How well do first-principles methods describe Ho3Cu4Ge4 (Immm)?

Volume: experiment: 17.33 Å³/atom (diffraction) | calculated: DFT (r2SCAN) 17.18 Å³/atom